DFT results

Formula & Space group & Case & Theory & Remark & Result & experiment \\
\hline
ordered Cd$_{0.5}$Zn$_{0.5}$Se$_{0.5}$Te$_{0.5}$ & P3m1 & - & PBEsol & - & ΔE$_{f}$ -0.4 eV atom⁻¹ & - \\
perovskite KZnF$_{3}$ & - & pressure: 12 GPa & PBEsol & - & V/N 12 Å3/atom & KZnF3 (Pm-3m) at ambient pressure: volume = 13.29 Å³/atom (diffraction) \\
zincblende CdS & F$\bar{4}$3m & - & PBEsol & doubtful & direction-averaged CLTE at 300 K 3.467 10⁻⁶/K & CdS (phase not stated): linear thermal expansion coefficient = 4.2 10⁻⁶/K (polycrystal, 300 K, pressed) \\
AlAs & - & pressure: 1 GPa & GFN1-xTB (tight binding) & - & V/N 21 Å3/atom & AlAs (F-43m) at ambient pressure: volume = 22.67 Å³/atom (diffraction) \\
Pt$_{2}$La & Fd$\bar{3}$m & keeping the Mg$_{2}$La lattice & PBEsol & - & mean distance to the closest neighbouring atom 3.245 Å; Pt-site bond length averaged over the 6 nearest neighbours 3.068 Å & - \\
Nb$_{3}$In & Pm$\bar{3}$n & - & PET-OMat-S (machine-learned potential) & - & V/N 19 Å3/atom & volume = 18.64 Å³/atom (diffraction) \\
ordered Mg$_{0.75}$Cd$_{0.25}$Ag & Im$\bar{3}$m & - & PET-OMAD-S (machine-learned potential) & - & B$_{0}$ 73 GPa & - \\
hcp Ag & - & pressure: 4.5 GPa & PBE+rVV10L & - & average DOS within approximately ±0.2 eV of the Fermi level 0.278 states/eV per atom; mean Fermi velocity ⟨v$_{F}$⟩ 13.43 10⁵ m/s; direction-averaged ω$_{p}$ 9.117 eV; ħω_p,ab 9.134 eV; Drude ħω_p (c-axis component) 9.083 eV; ρ$_{0λ}$ averaged over transport directions 8.230 10⁻¹⁶ Ω m² & Ag (Fm-3m) at ambient pressure: plasma energy = 8.9 eV (Drude fit to optical data), plasma energy = 9.1 eV (300 K, infrared Drude fit) \\
cubic ReO3 & Pm-3m & -3% biaxial strain in the (111) plane, other dimensions held & PBEsol & - & c-axis resistivity–mean free path product 12.08 10⁻¹⁶ Ω m²; strain energy per atom 44.53 meV atom⁻¹; mean biaxial stress (tension positive) -19.31 GPa & - \\
B2 TiOs & - & - & r2SCAN & - & average DOS within approximately ±0.2 eV of the Fermi level 0.185 states/eV per atom; direction-averaged ω$_{p}$ 4.182 eV; ρ$_{0λ}$ averaged over transport directions 22.09 10⁻¹⁶ Ω m² & - \\
GeSiC2 & R3m & +1% biaxial strain in the (0001) plane & PET-OMAD-S+D3(BJ) (machine-learned potential) & - & V/N 12 Å3/atom & - \\
ordered Cd$_{0.5}$Zn$_{0.5}$Te & P$\bar{4}$m2 & - & MS2 & - & m$_{e}$* 0.09 m₀ & - \\